formula	space group	case	functional	remark	volume [Å³/atom]	measured
orthorhombic TaNb₂CN₂	Amm2	-	DFT (PBEsol)	-	10.8	-
BaPtInSn2	Imm2	-	DFT (PBEsol)	-	26.3	-
orthorhombic Rb₄Au₄Se₂TeS	Imm2	under 6 GPa	r2SCAN meta-GGA	-	26.8	-
orthorhombic Ca₂ScC₃	Immm	-	rSCAN	-	16.8	-
rutile VO₂	P4₂/mnm	under 2.5 GPa	DFT (PBEsol)	-	9.5	VO2 (P42/mnm) at ambient pressure: volume = 9.77 Å³/atom (diffraction)
cubic IrRhCdGa	F-43m	-	DFT (PBEsol)	-	14.8	-
tetragonal PtS	P4₂/mmc	under biaxial strain of -1.5% in the (100) plane	MS-PBEl	-	18.2	unstrained PtS (P42/mmc): volume = 18.36 Å³/atom (diffraction)
Pt2NiZn	Cmmm	-	HSE06 hybrid DFT	-	13.5	-
Rb2PbZnF6	Fm-3m	at 5 GPa	r2SCAN+rVV10	-	16.0	-
cubic Na₃Sb	-	-	PET-MAD-S 1.6 (machine-learned potential)	-	25.7	Na3Sb (P63/mmc): volume = 29.48 Å³/atom (diffraction)
BC8 Si	-	under biaxial strain of -0.5% in the (111) plane	LAK	-	18.5	unstrained Si (Ia-3): volume = 18.26 Å³/atom (diffraction)
Pb2CaS3	P-3m1	-	r2SCAN meta-GGA	-	25.6	-
cubic YScAg₂	Fm-3m	-	HSE06 hybrid DFT	-	22.3	-
tetragonal ScZrV₂As₂	I4mm	-	DFT (PBEsol)	-	16.1	-
monoclinic Mg₃Nb₂O₈	C2/m	uniaxially strained by -1.5% along [001]	HSE06 hybrid DFT	-	11.7	-
SrMgAgAl2	Imm2	-	DFT-LDA	-	22.1	-
4H-SiC	P6₃mc	under biaxial strain of -2.4% in the (0001) plane	SCAN+rVV10	-	9.8	unstrained SiC (R3m): volume = 10.36 Å³/atom (diffraction)
trigonal HfSnS₂Se₂	P-3m1	under biaxial strain of -1% in the (0001) plane	DFT-LDA	-	22.0	-
cubic Sc₃SiC	Pm-3m	-	HSE06 hybrid DFT	-	17.1	-
Sr5CaAs4P2	Amm2	-	HSE06 hybrid DFT	-	29.3	-
orthorhombic Ga₂Al₂As₃P	Fmm2	-	r2SCAN meta-GGA	-	22.2	-
tetragonal Y₃Rh₂Ag	P4/mmm	-	DFT (PBEsol)	-	20.6	-
rock salt ZnO	-	-	DFT-LDA	-	9.4	ZnO (P63mc): volume = 11.80 Å³/atom (diffraction)
tetragonal IrB	I4₁md	-	rev-vdW-DF2	-	10.6	-
tetragonal RuIn₃	P4₂/mnm	uniaxially strained by +1.6% along [110]	MACE-MPA-0 (machine-learned potential)	-	22.9	-
trigonal Pb₅SnSe₃Te₃	P3m1	-	r2SCAN meta-GGA	-	31.7	-
monoclinic NbV₂Mo₃	C2/m	-	PET-OMAD-S (machine-learned potential)	-	14.9	-
monoclinic Ag₂Cu₃	C2/m	-	DFT (PBEsol)	-	13.7	-
VFeSb	F-43m	at 2.5 GPa	MACE-MPA-0 (machine-learned potential)	-	16.0	-
Fr2YInI6	Fm-3m	-	HSE06 hybrid DFT	-	51.7	-
tetragonal NaGaSe₂	I-42d	-	PBEsol+D3	doubtful: it relaxed to a cell whose proportions differ from the given one's by over 8%	24.4	-
orthorhombic NbW₃Mo₆	Amm2	-	PET-OMat-S (machine-learned potential)	-	16.1	-